Calculated properties

Experimentally, TlI (Cmcm) has a band gap of 2.8 eV. At the rSCAN level, thallium(I) iodide (TlI) [Fm-3m, no. 225] shows a computed band gap of 2.35 eV. At the HSE06@PBE level, SnZrSi₂O₈ [Immm, no. 71] ((001)-plane biaxial strain: -4.5%) shows a computed band gap of 5.52 eV. In experiments on TiO2 (Pbca), the band gap is 3.0 eV (brookite). According to GFN1-xTB (tight binding), brookite (titania) has a computed band gap of 2.06 eV. At the rSCAN level, NbTaO₅ [P1, no. 1] (P1 ordering, 33% unlike pairs) (remark: doubtful: the cell may not be fully relaxed) shows a computed band gap of 2.21 eV. According to PBE+D3(BJ), BiSbSTe₂ [Cm, no. 8] has a computed band gap of 0.26 eV. At the SCAN level, PdIrGe [P4/nmm] (on the lattice of PdNiGe) shows a computed band gap of 0.00 eV. As measured, unstrained TiAl (P4/mmm) has a band gap of 0 eV (metallic, no gap). At the LAK level, titanium aluminide (TiAl) [P-6m2, no. 187] ((0001)-plane biaxial strain: +1%) shows a computed band gap of 0.00 eV. According to DFT (LDA), cubic antiperovskite Na₃OCl ((001)-plane biaxial strain: +2%) has a computed band gap of 2.03 eV. At the PBE0 level, strontium aluminum tantalate (Sr₂AlTaO₆) [R-3, no. 148] shows a computed band gap of 5.94 eV. Experimentally, Ag3SBr (cubic anti-perovskite, Pm-3m) has a band gap of 0.97 eV (film, photothermal deflection spectroscopy). At the DFT (r2SCAN) level, silver sulfide bromide (Ag₃SBr) [R3, no. 146] shows a computed band gap of 0.97 eV. According to GW (G0W0 from PBE), ordered Mg₀.₅Zn₀.₅S₀.₅Se₀.₅ [P3m1, no. 156] has a computed band gap of 3.29 eV. According to DFT (LDA), SnTiS₄ [P3m1, no. 156] has a computed band gap of 0.29 eV. In experiments on Ba0.5Sr0.5TiO3 (alloy, Pm-3m), the optical gap is 3.2 eV (film, spin-coated at 8000 rpm on Si(100), annealed 850 C, reflectance Tauc plot). According to HSEsol, BaSrTi2O6 [R3m] has a computed band gap of 3.72 eV. At the DFT-PBEsol level, TiBaO₂S [P4/mmm, no. 123] (P = 5 GPa) shows a computed band gap of 0.44 eV. At the DFT-PBEsol level, MgGdFe4 [F-43m] (remark: not the ground state) shows a computed band gap of 0.00 eV. At the HSE06@PBE level, ordered WS₁.₂Se₀.₈ [Cm, no. 8] ((001)-plane biaxial strain: -2.4%) shows a computed band gap of 1.38 eV. At the DFT-PBE level, Rb2FBr [P4/mbm] (at 8 GPa) shows a computed band gap of 4.71 eV. Measurements on SiO2 (quartz, P3121) find a band gap of 9.0 eV (approximate). At the RPBE level, SiO2 [P6222] shows a computed band gap of 5.91 eV. Measurements on unstrained CrO3 (Ama2) find an optical gap of 2.0 eV. According to r²SCANh, CrO3 [Ama2] (+1.6% biaxial strain in the (010) plane) has a computed band gap of 2.93 eV. According to hybrid DFT (HSE06), GeHf₂O₆ [C2, no. 5] has a computed band gap of 5.95 eV. According to HSE06@PBE, LiInF4 [R-3m] has a computed band gap of 5.92 eV. At the hybrid DFT (HSE06) level, In2PAs [P-4m2] shows a computed band gap of 0.66 eV. At the mBJ level, ordered Cd₀.₅Zn₀.₅S [P3m1, no. 156] ((10-10)-plane biaxial strain: +1.2%) shows a computed band gap of 2.53 eV. According to PBE0@PBE, GaAlBaO₃Cl₂ [P-62c, no. 190] has a computed band gap of 5.55 eV. Experiment gives MgTiO3 (R-3) a band gap of 3.7 eV (298 K). At the GW (G0W0 from PBE) level, magnesium metatitanate (MgTiO₃) [P4mm, no. 99] shows a computed band gap of 4.57 eV. At the DFT-PBEsol level, Cr₃TiO₆ [R3, no. 146] (under uniaxial strain of -1% in the [1-100] direction) shows a computed band gap of 0.00 eV. In experiments on unstrained FeOCl (Pmmn), the band gap is 1.9 eV. According to rVV10, FeOCl [P2/c] (-0.5% uniaxial strain along [100]) (remark: doubtful: the gap is so narrow that the bands may be crossed or inverted) has a computed band gap of 0.14 eV. According to DFT-PBEsol, PdNi₃ [P-6m2, no. 187] has a computed band gap of 0.00 eV. According to BLYP, NaCs₂SbCl₆ [P4/mmm, no. 123] (P4/mmm ordering, 67% unlike pairs) has a computed band gap of 1.10 eV. According to WC, GaIn₂Cu₃O₆ [P-3m1, no. 164] has a computed band gap of 0.38 eV. According to HSE06@PBE, GeSiN₂O [Cm, no. 8] ((001)-plane biaxial strain: +2%) has a computed band gap of 4.89 eV. When NbTi3 (phase not stated) is measured, the band gap is 0 eV (a metal, no gap). At the rev-vdW-DF2 level, NbTi₃ [Amm2, no. 38] (remark: doubtful: it relaxed to a cell whose proportions differ from the given one's by over 8%) shows a computed band gap of 0.00 eV.